DFT results

MACE-MPA-0 (machine-learned potential) gives monoclinic ordered Ge0.5Si1.5C3 (Cm) (-1% biaxial strain in the (001) plane) (remark: doubtful: it relaxed to a cell whose proportions differ from the given one's by over 8%) a V/N of 10.2 Å³ per atom.

SevenNet-0 (machine-learned potential) predicts that orthorhombic Ag6GaBi (Pmm2) (-2.25% biaxial strain in the (001) plane) has a V/N of 19.8 Å³ per atom.

EAM (force field) gives AgCuAl2 (P4mm) (-3% uniaxial strain along [100]) a V/N of 15.5 Å³ per atom.

PBE gives HfNi5 (F-43m) (at 10 GPa) a V/N of 11.9 Å³ per atom.

EAM (force field) gives cubic Co3Au (Pm-3m) (+3% uniaxial strain along [111]) a V/N of 12.8 Å³ per atom.

CHGNet 0.3.0 (machine-learned potential) gives BaSnO2S (P4/mmm) (at 8 GPa) a V/N of 17.1 Å³ per atom.

PBEsol predicts that tetragonal Cs2AuInBr6 (P4/mmm) has a V/N of 32.7 Å³ per atom.

LDA predicts that tetragonal LiBeAs (P4/nmm) (-1% uniaxial strain along [100]) has a V/N of 13.6 Å³ per atom. In the lab, unstrained LiBeAs (P4/nmm) shows a volume of 14.57 Å³/atom (diffraction).